First-principles data

As measured, Al2Be3O18Si6 (P6/mcc) has a static permittivity of 6.75 (beryl). We ran B3LYP on Al$_2$Be$_3$O$_{18}$Si$_6$ [#192] and found that its ε$_s$ is 5.3.
In experiments on MgAl2O4 (Fd-3m), the static permittivity is 8.6 (spinel, ceramic, plasma-sprayed free-standing coating, at 10 kHz). When MgAl2O4 spinel [Fd-3m] is calculated with B3LYP, the ε$_s$ is 8.2.
Experimentally, BaCuO5Tm2 (Pnma) has a static permittivity of 12.8 (ceramic, at 9.77 GHz). We ran DFT (PBE) on green phase BaCuO$_5$Tm$_2$ and found that its ε$_s$ is 21.8.
Experiment gives Al5O12Y3 (Ia-3d) a static permittivity of 10.6 (garnet, single crystal, 289 K, at 20.2 GHz). We ran RPBE on YAG (Al$_5$O$_{12}$Y$_3$) and found that its ε$_s$ is 13.4.
Experiment gives CsF (Fm-3m) a static permittivity of 7.27 (4.2 K). We ran DFT (r2SCAN) on rock-salt CsF [Fm-3m] and found that its ε$_s$ is 8.2.
Measurements on CoF3Rb (Pm-3m) find a static permittivity of 6.32 (infrared reflectivity fit). When cubic perovskite CoF$_3$Rb is calculated with r²SCAN+D4, with PBEsol+U's ε∞, the ε$_s$ is 6.5.
When Ba(N3)2 (P21/m) is measured, the static permittivity is 7.7. We ran PBE0 on Ba(N3)2 [P21/m] and found that its ε$_s$ is 7.5.
Measurements on Pb4FeSb6S14 (P21/c) find a static permittivity of 50 (jamesonite, 295 K, at 24 GHz). We ran r²SCAN+D3, with PBEsol+U's ε∞ on Pb4FeSb6S14 [P21/c] (remark: D3 may have made this false) and found that its ε$_s$ is 45.8.